formula	space group	case	theory	remark	result	experimental value
AlAs (aluminum arsenide)	-	(110) slab, about 12 Å thick, with P for the outermost As	PBE	-	computed minimum vertical band gap 1.528 eV	-
ordered In₀.₅Al₀.₅N	No. 31	-	r2SCAN	-	computed largest gap near EF 1.490 eV; computed E_LUMO − E_HOMO 1.490 eV	In0.5Al0.5N (alloy, wurtzite, P63mc): optical gap = 2.56 eV (film, sputtered on sapphire, degenerate n-type 10^20-10^21 cm-3, Burstein-Moss shifted)
ordered CuI₀.₂₅Br₀.₇₅	No. 215	-	PBEsol	-	cell volume per atom 22.9 Å3/atom	-
NiAl5	C2/m	-	r2SCAN	doubtful: it includes the strain energy of another functional's geometry	formation energy per atom -0.15 eV atom⁻¹	-
ordered In₀.₅Ga₀.₅Se	No. 6	-	LDA	-	computed electronic band gap 0.23 eV	-
(110) B2 ScAg surface	-	14.4 Å film	WC	-	N(E) within ~0.2 eV of EF 1.010 states/eV per atom	-
ordered GaSe₀.₇₅S₀.₂₅	No. 8	2D sheet, 1 layer	HSE06@PBE	-	computed electronic band gap 2.95 eV	-
(001) m-hafnium oxide surface	-	7.9 Å film	PBE	-	electron affinity 2.88 eV	HfO2 (phase not stated): electron affinity = 2.7 eV
(110) WTiGe₂Si₂ surface	No. 22	8.2 Å film	AM05	-	N(E) within ~0.2 eV of EF 0.597 states/eV per atom	-
ScBi₂SbSe₂Te₄	-	V_Te[0] (next to 3 Bi, 2 Sb and 1 Sc) in a sheet, 20-atom cell, from the pure elements	PBE	-	defect formation energy 1.90 eV	-
Al₂Cu intermetallic	No. 71	-	PET-MAD-S 1.6 (machine-learned potential)	-	formation energy per atom -0.08 eV atom⁻¹	Al2Cu (I4/mcm): formation enthalpy = -9.75 kcal/mol (298 K)
MoW₃S₅Se₃	No. 6	Mo_Se[0] (next to 1 Mo and 2 W), 24-atom cell	PBEsol	-	total spin magnetic moment of the cell 2 μB; maximum local spin moment 2.026 μB	-
In₃PAs₂	No. 44	-	PET-OMat-S (machine-learned potential)	-	cell volume per atom 28.5 Å3/atom	-
(010) ordered Hf₀.₅Zr₀.₅O₂ surface	No. 59	5.4 Å film	LDA	doubtful: it includes the strain energy of another functional's geometry	surface energy σ 2.26 J/m²	-
OsFe2NiB4	Pm	-	PBE	-	average distance between Fe and its 7 nearest neighbours 2.164 Å; average distance between Ni and its 7 nearest neighbours 2.252 Å	-
Sb₂Se₂Te	No. 160	Sbᵢ[0], under +2% of biaxial strain in the (0001) plane, 35-atom cell	PBE+D3(BJ)	-	computed largest gap near EF 0.221 eV; computed E_LUMO − E_HOMO 0.000 eV	-
potassium magnesium phosphide (KMgP)	No. 67	Cuᵢ[0], under -4.5% of biaxial strain in the (110) plane (on the ordered crystal's own axes), 24-atom cell	PBEsol	-	maximum host-atom displacement 0.507 Å	-
calcium copper phosphide (CaCuP)	No. 194	(11-20) surface plane, 4.0 Å film	rev-vdW-DF2	-	ionization potential (IP) 4.07 eV	-
WMoSe4	Pmmn	sheet, 1 layer	optB88-vdW	-	electron affinity 4.00 eV	-
(11-20) ordered Ga₀.₂₅Al₀.₇₅As surface	No. 160	4.0 Å film	PBE+D3	-	ionization potential (IP) 5.38 eV	-
(001) ε-iron monosilicide surface	-	4.5 Å film	MACE-MPA-0 (machine-learned potential)	-	surface energy σ 1.98 J/m²	-
Sc₂Ta₂Al₃ intermetallic	No. 65	Al_Sc[0], 28-atom cell, from the pure elements	optB88-vdW	doubtful: it includes the strain energy of another functional's geometry	defect formation energy 0.66 eV	-
HfNiPb	F-43m	-	PBE	-	computed electronic band gap 0.31 eV	-
C15 TaBe₂	-	Mo_Ta, 1 in 8	PBEsol	-	N(E) within ~0.4 eV of EF 0.601 states/eV per atom	-
HfSiO₄ (hafnium silicate)	No. 216	(110) surface plane, 5.9 Å film	HSE06	-	computed electronic band gap 6.13 eV	bulk HfSiO4 (amorphous): band gap = 6.0 eV
Bi4Se3Te3	Cm	Si substituting for Bi (site 3 of 4), 1 in 12	LDA	doubtful: the moment doesn't fit the electron count, so bands are partly filled on this k-mesh	total spin magnetic moment of the cell 0.773 μB; maximum local spin moment 0.232 μB	-
CsCdBr₃ (cesium cadmium bromide)	No. 194	Ag_Cd, 1 in 6	HSE06	-	computed largest gap near EF 2.538 eV; computed E_LUMO − E_HOMO 1.170 eV; maximum local spin moment 0.302 μB	undoped CsCdBr3 (P63/mmc): optical gap = 4.1 eV (experimental value quoted from earlier work)
indium gallium aluminum nitride (InGa₄AlN₆)	No. 156	-	PET-OMat-S (machine-learned potential)	-	bulk modulus 161 GPa	-
ordered WGe₀.₈Si₁.₂	No. 1	V_Ge[0] (site 1 of 4), 30-atom cell, from the pure elements	PBE	doubtful: it includes the strain energy of another functional's geometry	defect formation energy 0.93 eV	-
tin lead magnesium selenide (SnPb₂Mg₃Se₆)	No. 12	(010) surface plane, 12.4 Å film	PBE0@PBE	-	computed electronic band gap 2.01 eV	-
lanthanum copper silicide (LaCu₂Si₂)	No. 139	Ge_Si, 1 in 10	PBE	-	substitution energy 0.07 eV	-
L12 Zn₃Ti	No. 221	V_Ti[0], 32-atom cell, Ti-rich	PET-OMAD-S (machine-learned potential)	-	defect formation energy 1.96 eV	-